Computed values

1. monoclinic ZnSiO3 (C2/m, No. 12): LDA volume 9 Å³ per atom [measured: ZnSiO3 (C2/c): volume = 11.05 Å³/atom (diffraction)]
2. NaLiNb2O6 (R3): MS2 volume 12 Å³ per atom
3. tetragonal RhCo4 (I4/m, No. 87): PBEsol volume 11 Å³ per atom
4. zinc-blende InN: LDA volume 15 Å³ per atom [measured: InN (P63mc): volume = 15.39 Å³/atom (diffraction)]
5. body-centered cubic Pd: PET-MAD-S 1.6 (machine-learned potential) volume 15 Å³ per atom [measured: Pd (Fm-3m): volume = 14.75 Å³/atom (diffraction)]
6. monoclinic In2GaAlN4 (Pm, No. 6): GFN1-xTB (tight binding) volume 15 Å³ per atom
7. tetragonal Sr2CaPbO (P4/mmm, No. 123): LAK volume 27 Å³ per atom
8. B1 AgCl: PBE volume 22 Å³ per atom [measured: volume = 21.33 Å³/atom (diffraction)]